DFT results

| crystal | symmetry | case | theory | calculated energy band gap [eV] | experiment |
|---|---|---|---|---|---|
| In3AlP4 | R3m | - | DD-r2SCANH+SOC | 2.02 | In3AlP4 (alloy, P63mc): band gap 2.05 eV (nanostructure, 300 K, cathodoluminescence) |
| CaInO2Cl | C2/m | - | r²SCAN | 3.44 | - |
| ScAgSe2 | P-3m1 | - | PBE0 | 2.18 | - |
| IrTi3Hf2 | R-3m | - | HISS | 0.00 | - |
| NiRu2Hf3 | P4/mmm | cell parameters taken from Hf3Ru2Ir | HSE06 | 0.00 | - |
| KNa2MgH5 | Immm | - | PBEsol | 2.69 | - |
| Li2ScBiTe4 | P2/m | on the lattice of Li2YBiTe4 | PBEsol | 1.12 | - |
| LiHF2 | R-3m | - | HSE06 | 10.68 | - |